First-principles data

Formula	Symmetry	System	experiment	Method	Remark	Result
trigonal SnPt3S4Se4	P-3m1	Cl replacing Se (next to 3 Pt), 25% Cl-doped	-	r²SCAN+D3(BJ)	-	lattice constant a 3.647 Å; lattice constant c 21.75 Å; mean distance from the doped site to its 3 nearest neighbours 2.650 Å; change in volume per atom -0.032 %
tetragonal CdRh2O4	I41/amd	-	-	DFT (r2SCAN)	-	lattice constant a 6.234 Å; lattice constant c 8.813 Å
Au2CuIn2Sn	P-4m2	Cd substituting for In (4-fold site), 1 in 8	-	DFT (r2SCAN)	-	lattice constant a 4.560 Å; lattice constant c 6.351 Å; mean distance from the doped site to its 4 nearest neighbours 2.750 Å; change in volume per atom -0.076 %
Li3Ba2TaN4	C2/c	-	a = 11.294, b = 5.678, c = 11.35 Å (single crystal, 298 K, single-crystal X-ray diffraction, on the paper's own axes)	hybrid DFT (HSE06)	-	lattice constant a 11.22 Å; lattice constant b 5.643 Å; lattice constant c 11.03 Å; density 5.783 g/cm³; mean distance to the nearest neighbour 2.146 Å; β of the conventional cell 118.9 °
trigonal Ge5Si	P31m	As replacing Si, 16.7% As-doped	-	DFT (r2SCAN)	-	lattice constant a 6.909 Å; lattice constant c 6.534 Å; mean distance from the doped site to its 4 nearest neighbours 2.504 Å; change in volume per atom 1.060 %
orthorhombic Pd2PtGe2	Cmc21	-	-	DFT (r2SCAN)	-	lattice constant a 3.791 Å; lattice constant b 13.65 Å; lattice constant c 6.130 Å; density 11.58 g/cm³; mean distance to the nearest neighbour 2.529 Å; shortest distance between two atoms 2.512 Å
monoclinic Pd7Au5	C2/m	-	-	DFT (r2SCAN)	-	lattice constant a 14.61 Å; lattice constant b 2.830 Å; lattice constant c 10.51 Å; density 14.95 g/cm³; mean distance to the nearest neighbour 2.800 Å; β of the conventional cell 117.8 °
Ca4AsBiO	I4mm	H substituting for O, 1 in 5	-	DFT (r2SCAN)	-	lattice constant a 4.610 Å; lattice constant c 16.44 Å; mean distance from the doped site to its 5 nearest neighbours 2.351 Å; change in volume per atom 0.436 %
stannite Cu2ZnSiTe4	I-42m	Ge substituting for Zn, 1 in 4	-	DFT (r2SCAN)	-	lattice constant a 6.042 Å; lattice constant c 11.86 Å; mean distance from the doped site to its 4 nearest neighbours 2.864 Å; change in volume per atom 1.808 %
monoclinic Cu2HgSiSe2Te2	C2	-	-	DFT (r2SCAN)	-	lattice constant a 12.72 Å; lattice constant b 5.967 Å; lattice constant c 5.944 Å
orthorhombic CrIr3	Pmmn	-	-	DFT (r2SCAN)	-	lattice constant a 4.266 Å; lattice constant b 5.399 Å; lattice constant c 4.687 Å
tetragonal Co6HfZr2Si6	I4/mmm	-	-	DFT (r2SCAN)	-	lattice constant a 3.715 Å; lattice constant c 28.72 Å
cubic Cu3SbSe4	P-43m	P replacing Se, 1-in-16 replacement	-	DFT (r2SCAN)	-	lattice constant a 5.635 Å; mean distance from the doped site to its 4 nearest neighbours 2.292 Å; change in volume per atom -1.225 %
In2GaAl3N6	Pm	Si substituting for N (site 2 of 6), 8.33% Si	-	DFT (r2SCAN)	-	lattice constant a 4.693 Å; lattice constant b 3.225 Å; lattice constant c 10.18 Å; mean distance from the doped site to its 4 nearest neighbours 2.409 Å; change in volume per atom 5.919 %
trigonal Pd3AgCu4In4	P3m1	-	-	DFT (r2SCAN)	-	lattice constant a 4.452 Å; lattice constant c 11.20 Å; density 9.851 g/cm³; mean distance to the nearest neighbour 2.665 Å; mean distance from Cu to its 14 nearest neighbours 2.903 Å
Mn2FeSi	I4/mmm	Al substituting for Si, 1 in 8	-	DFT (PBEsol)	doubtful	lattice constant a 3.914 Å; lattice constant c 11.21 Å; mean distance from the doped site to its 8 nearest neighbours 2.455 Å; change in volume per atom 0.760 %